First-principles data

ordered CsPbCl₁.₅Br₁.₅ (P-4m2)
functional: PBEsol+D3
hole mass (harmonic mean over directions): 0.150 m_e

ordered Hf₀.₅Zr₀.₅NI, sheet
functional: SevenNet-l3i5 (machine-learned potential)
mean in-plane Young's modulus of the sheet: 100.2 N/m

Sr₂HfMnO₆ (P4/mmm), -2.4% biaxial strain in the (001) plane
functional: RPBE
remark: not the ground state
magnetic moment: 0.30 μB per atom

Ti3CN2 (P-3m1), +1.5% biaxial strain in the (0001) plane, other dimensions held
functional: DFT (PBE)
lowest optical phonon at the zone centre (negative if imaginary): 151.4 cm⁻¹

ZnIn₂SiO₆ (R-3)
functional: DFT (PBE)
density: 6.430 g/cm³
mean distance to the nearest neighbour: 1.912 Å
lattice constant a: 5.335 Å
lattice constant c: 13.17 Å
mean distance from the Si site to its 6 nearest neighbours: 1.823 Å

RbZnF₃ (Pm-3m), on the lattice of RbCdF3
functional: r2SCAN meta-GGA
remark: without LO-TO splitting
highest zone-center phonon: 236 cm⁻¹

ordered W₀.₂₅Mo₀.₇₅S₂ (Cm)
functional: GFN1-xTB (tight binding)
remark: doubtful: it relaxed to a cell whose proportions differ from the given one's by over 8%
calculated band gap: 1.03 eV

ordered Ba₀.₅Sr₀.₅Hf₀.₅Zr₀.₅O₃ (F-43m)
functional: DFT-LDA
remark: doubtful: it includes the strain energy of another functional's geometry
energy relative to the P4/nmm order: 3.686 meV/atom

Cr₂O₃ (R-3c), at 7.5 GPa
functional: rigid-ion Morse (force field)
volume: 9.5 Å³ per atom
observed: Cr2O3 (R-3c) at ambient pressure: volume 9.62 Å³/atom (diffraction)

Zr₂MoN₃ (Immm)
functional: DFT (PBE)
volume: 11.5 Å³ per atom

ordered Ba₀.₅Sr₀.₅TiO₃ (I4mm), +5.4% shear strain between [100] and [001]
functional: DFT (PBEsol)
remark: doubtful: the cells may differ in a second way, such as a distortion that only some of them made, so their differences needn't come from the stated change
calculated smallest direct gap: 1.977 eV
observed: Ba0.5Sr0.5TiO3 (alloy, Pm-3m): smallest direct gap 3.96 eV (film, optical transmittance)

CsSnBrI₂ perovskite (P4/mmm), +1.5% biaxial strain in the (001) plane, other dimensions held
functional: rev-vdW-DF2
mean in-plane stress, positive in tension: 0.633 GPa

In₆WO₁₂ (R-3), +2% uniaxial strain along [11-20], other dimensions held
functional: HSE06@PBE
calculated smallest direct gap: 3.539 eV

Ca₂MoFeSi₂ (P-4m2)
functional: DFT (PBEsol)
magnetic moment: 0.38 μB per atom

MgGe2O5 (Cmcm), at 5 GPa
functional: BLYP
calculated smallest direct gap: 2.728 eV

CrOBr, sheet, -3% biaxial strain in its plane
functional: r2SCAN meta-GGA
largest spin moment on one atom: 2.878 μB

MnNiC₂O₆ (R-3)
functional: PET-OMat-S (machine-learned potential)
bulk modulus: 109 GPa

IrAgCd4Al2 (R3m)
functional: PET-OMat-S (machine-learned potential)
volume: 20.5 Å³ per atom

Sn2GeSiO8 (P2/m)
functional: rigid-ion Morse (force field)
shear modulus (Hill average): 129.2 GPa
Young's modulus (Hill average): 331.1 GPa

HfZrSeS3O2, sheet, +2% biaxial strain in its plane
functional: DFT-LDA
electron effective mass: 0.72 electron masses

SnSi₂Ge₃ (Imm2)
functional: optB88-vdW
shear modulus (Hill average): 44.84 GPa
Young's modulus (Hill average): 107.6 GPa
Poisson's ratio (Hill average): 0.200
Vickers hardness (empirical estimate): 6.770 GPa
longitudinal speed of sound in a polycrystal: 5.190 km/s
transverse speed of sound in a polycrystal: 3.177 km/s

ordered MoS₁.₅Te₀.₅ (Ima2)
functional: DFT (PBE)
volume: 20.2 Å³ per atom

In3GaSe3S, sheet, +1.5% biaxial strain in its plane
functional: DFT (PBEsol)
electron effective mass: 0.20 electron masses

TaWCo₆ (P-6m2), +1.5% biaxial strain in the (0001) plane, other dimensions held
functional: EAM (force field)
energy relative to the unstrained cell: 8.469 meV/atom
mean in-plane stress, positive in tension: 7.152 GPa

FeCoCdPb (P4mm)
functional: DFT (PBEsol)
density of states within about 0.2 eV of the Fermi level: 1.091 states/eV per atom
mean Fermi velocity: 2.586 10⁵ m/s
spin polarisation near the Fermi level: -63.91 %
largest spin moment on one atom: 2.592 μB

BiSbSe3 (Cc)
functional: WC
remark: without LO-TO splitting
highest zone-center phonon: 186 cm⁻¹

Na₃Cl₂Br (P-6m2)
functional: MACE-MPA-0 (machine-learned potential)
volume: 25.1 Å³ per atom

ordered MoSe₀.₂₅Te₁.₇₅ (Pm)
functional: rev-vdW-DF2
lattice constant a: 6.068 Å
lattice constant b: 3.505 Å
lattice constant c: 13.98 Å
density: 7.573 g/cm³
mean distance to the nearest neighbour: 2.684 Å
β of the conventional cell: 90.03 °

ordered Mo₀.₅W₀.₅S₂ (P-6m2), +0.5% biaxial strain in the (0001) plane
functional: GFN1-xTB (tight binding)
remark: doubtful: it relaxed to a cell whose proportions differ from the given one's by over 8%
calculated band gap: 0.83 eV
observed: unstrained Mo0.5W0.5S2 (alloy, P63/mmc): band gap 1.4 eV (photoluminescence at ambient conditions)

TaS2, sheet
functional: WC
work function: 6.05 eV

CSi₅ (P3m1)
functional: DFT (PBEsol)
bulk modulus: 102 GPa

AlBNAs (Pmm2)
functional: PBE+D3(BJ)
density: 3.982 g/cm³
mean distance to the nearest neighbour: 1.703 Å
lattice constant a: 2.715 Å
lattice constant b: 5.341 Å
lattice constant c: 7.287 Å
mean distance from the As site to its first shell of neighbours: 2.108 Å